| crystal | space group | case | experiment | method | remark | result |
|---|---|---|---|---|---|---|
| As2Se3 | - | sheet, on the lattice of Sb2Se3 | - | RPBE | - | VBM depth below vacuum 5.39 eV |
| trigonal PbSnBr6 | P312 | - | - | SevenNet-l3i5+D3(BJ) (machine-learned potential) | - | average volume per atom 34.7 Å3/atom |
| orthorhombic KLaTi2O6 | Amm2 | - | - | DFT-PBEsol | - | electron band mass 0.97 m₀ |
| monoclinic ordered PtPdGe0.5Si1.5 | Pm | - | - | SevenNet-l3i5 (machine-learned potential) | - | average volume per atom 15.7 Å3/atom |
| hexagonal LaNi4Au | P-6m2 | with the lattice vectors of LaNi4Cu | - | DFT-r2SCAN | - | net magnetization 0.18 μB per atom |
| SrAu2S4 | I41/a | - | - | HSE06@PBE | - | calculated lowest direct band-gap energy E_dir 1.770 eV |
| InGa2AlO6 | R3 | +1.5% uniaxial strain along [0001] | - | HSE06@PBE | - | calculated band gap 4.30 eV |
| orthorhombic WNbO4 | Cmmm | +3% isotropic strain within the (001) plane | - | DFT-PBEsol | without LO-TO splitting | top zone-centre optical mode 615 cm-1 |
| Sn2SbBr | P-6m2 | - | - | DFT (LDA) | - | elastic modulus C44 26.25 GPa; Poisson's ratio from the Hill-averaged bulk and shear moduli 0.322; longitudinal wave velocity of the polycrystalline aggregate 3.324 km s⁻¹; polycrystalline transverse sound velocity 1.703 km s⁻¹; elastic-constant Debye temperature T_D 182.1 K |
| HfS2 | P42/nmc | - | - | MACE-MPA-0 (machine-learned potential) | - | average volume per atom 20.6 Å3/atom |
| CsCoCl3 | P63/mmc | - | - | PET-OMat-S (machine-learned potential) | - | enthalpy of formation -1.37 eV per atom |
| monoclinic lanthanum scandate | P2/m | - | - | DFT-r2SCAN | - | electron band mass 1.23 m₀ |
| trigonal AgYNF | P3m1 | - | - | PBE+D3(BJ) | - | near-Fermi-level density of states (DOS, window half-width ≈ 0.2 eV) 0.305 states/eV per atom; average v_F 2.483 10⁵ m/s |
| triclinic ordered ScIn0.5Ga0.5O3 | P1 | ordering with P1 symmetry, 57% of pairs unlike | - | DFT-PBEsol | doubtful: it includes the strain energy of another functional's geometry | relative energy vs. the Cm ordering with 29% heteroatomic pairs -7.850 meV/atom |
| trigonal NbSi5C3Ge3 | P3m1 | - | - | PET-OMAD-S (machine-learned potential) | - | average volume per atom 15.5 Å3/atom |
| chalcopyrite lithium gallium telluride | - | - | band gap = 2.41 eV (chalcopyrite, single crystal, 298 K) | GLLB-SC | - | calculated lowest direct band-gap energy E_dir 2.883 eV |
| trigonal B3NPAs | P3m1 | - | - | DFT (LDA) | - | hole effective mass m_h* harmonically averaged over directions 0.289 m₀ |
| tetragonal EuSrSe2 | P4/mmm | - | - | DFT-PBE | - | density 5.505 g cm⁻³; avg. NN distance r_NN 3.105 Å; lattice parameter a 4.391 Å; c-axis lattice parameter 6.219 Å; mean Se-site bond distance (CN = 6) 3.107 Å |
| WMoS2Se2 | P3m1 | - | - | PBE+D3(BJ) | - | average volume per atom 18.5 Å3/atom |
| monoclinic Ga2AlBN4 | Cm | 3 GPa | - | rVV10 | doubtful | hole effective mass m_h* harmonically averaged over directions 0.777 m₀ |
| tetragonal ordered Zr0.5Hf0.5N | P4/mmm | - | - | revTPSS | doubtful: it includes the strain energy of another functional's geometry | enthalpy of formation -1.86 eV per atom |
| double perovskite LiLa2RuO6 | - | - | - | vdW-DF2 | doubtful | hole effective mass m_h* harmonically averaged over directions 2.425 m₀ |
| rock-salt YN | Fm-3m | - | volume = 14.50 Å³/atom (diffraction) | DFT (LDA) | - | average volume per atom 14.0 Å3/atom |
| trigonal Ta2Si4C5Ge | P3m1 | - | - | rev-vdW-DF2 | - | density 6.680 g cm⁻³; avg. NN distance r_NN 1.974 Å; lattice parameter a 3.120 Å; c-axis lattice parameter 17.90 Å; mean first-shell distance ⟨R⟩ for the Ta site 2.084 Å |